Computed values

## 2H-silver aluminum oxide, [0001]–[112̄0] shear strain: +6.75%
HSE06 results
calculated band gap: 2.89 eV
measured: AgAlO2 (Pna21): optical gap 2.95 eV (at an unstated temperature, on a powder)

## Ca3PbSe4 in Imma
HSE06 results
calculated band gap: 2.17 eV

## NaBiHf₂O₆ (sodium bismuth hafnium oxide) in C2/m, no. 12, in the unit cell of NaBiTi₂O₆
ωB97X results
calculated band gap: 8.47 eV

## C6H14Cl2N2O2Zn in P-1, at 6 GPa
LDA results
calculated band gap: 3.84 eV

## Cu-Ag-In-Sn compound Cu₄Ag₃In₃Sn₂ in R3m, no. 160
HSE06 results
calculated band gap: 0.00 eV

## Ca₂Ag₈BiSb (calcium silver bismuth antimonide) in P4̄m2, no. 115, [100]–[001] shear strain: +6.75%
SG4 results
calculated band gap: 0.00 eV

## Cu3Au-type TiIr₃
WC results
calculated band gap: 0.00 eV

## silver tetrathiophosphate in Pmn2₁, no. 31, uniaxially strained by -1.2% along [010]
HSE06 results
calculated band gap: 2.22 eV
measured: unstrained Ag3PS4 (Pmn21): optical gap 2.43 eV (at room temperature, by diffuse reflectance)

## GeSiO4 in I41md, +3% biaxial strain in the (001) plane
PBEsol results
calculated band gap: 2.74 eV

## Pb₂Cd₃SeTe₄ in Cm, no. 8
evGW0@r2SCAN results
calculated band gap: 1.70 eV

## lead dibromide in R3̄m, no. 166
r2SCAN results
calculated band gap: 2.91 eV
measured: PbBr2 (Pnma): optical gap 3.97 eV (8 K, polarized reflectance)

## ScBr₂I in C2/m, no. 12
rev-vdW-DF2 results
calculated band gap: 2.29 eV

## CdH2F4 in Fddd
HSE06 results
calculated band gap: 7.01 eV

## indium gallium zinc oxide in R3m, no. 160
B3LYP results
calculated band gap: 3.28 eV
measured: InGaZnO4 (phase not stated): band gap 3.4 eV

## carbon dioxide in Cmce, no. 64, pressure: 0.5 GPa
r2SCAN results
calculated band gap: 7.25 eV

## Ni2SiGe in Fm-3m
rev-vdW-DF2 results
calculated band gap: 0.00 eV

## Nd₂Ni₄AlSi₃ (neodymium nickel aluminum silicide) in P4̄m2, no. 115
BEEF-vdW results
calculated band gap: 0.00 eV

## Ti-Os-Fe-Al compound TiOsFeAl in F4̄3m, no. 216, biaxial ε_∥ = +2.4%, (001) plane
PBEsol+DMFT results
calculated band gap: 0.00 eV

## AlAsS₂ in P2/c, no. 13
PBEsol results
calculated band gap: 0.00 eV

## vanadium(IV) oxide in I4₁/amd, no. 141
PBEsol results
calculated band gap: 0.00 eV
measured: VO2 (phase not stated): band gap 0.61 eV (semiconducting phase, from analysis of transport data, electrical measurements)

## TaMoCN in P63mc, P3m1 order with 25% unlike pairs
PBEsol results
calculated band gap: 0.00 eV

## Ru-Co-Al compound RuCo₄Al₅ in Cmmm, no. 65
LDA results
calculated band gap: 0.00 eV

## Ag₂ZnSiSSe₃ in Cm, no. 8
GW (G0W0@r2SCAN) results
calculated band gap: 1.92 eV

## Zr₆In₂N (zirconium indium nitride) in P4/mmm, no. 123, uniaxially strained by -0.5% along [110]
WC results
calculated band gap: 0.00 eV

## MgCd₂Zn₃Te₆ (magnesium cadmium zinc telluride) in Cm, no. 8, biaxial ε_∥ = -0.75%, (010) plane
PBEsol results
calculated band gap: 0.93 eV

## C₁₇H₁₀N₅O₈Se₄ in P1̄, no. 2
DD-r2SCANH results
remark: doubtful: the k-mesh, or the interpolation on it, may be too coarse
calculated band gap: 1.58 eV

## ordered Be₂ZnSe₂.₅Te₀.₅ in P3m1, no. 156, biaxial ε_∥ = +1%, (0001) plane
HSE06 results
calculated band gap: 2.87 eV

## C₈H₉NSe in P1̄, no. 2, pressure: 0.5 GPa
DD-RSH-CAM results
calculated band gap: 3.99 eV

## Zr-Fe-Cd compound Zr₆FeCd₅ in Immm, no. 71, in the unit cell of Zr₆FeZn₅
HSE06 results
calculated band gap: 0.00 eV

## C₄H₈N₂S₃ in P2₁, no. 4, pressure: 3 GPa
evGW@r2SCAN results
calculated band gap: 3.68 eV

## SiHI₃ in P6₃, no. 173, pressure: 2 GPa
rVV10 results
calculated band gap: 2.61 eV

## ordered W₁.₅Mo₁.₅Pt in P4̄m2, no. 115, biaxial ε_∥ = +2.4%, (001) plane
r2SCAN results
calculated band gap: 0.00 eV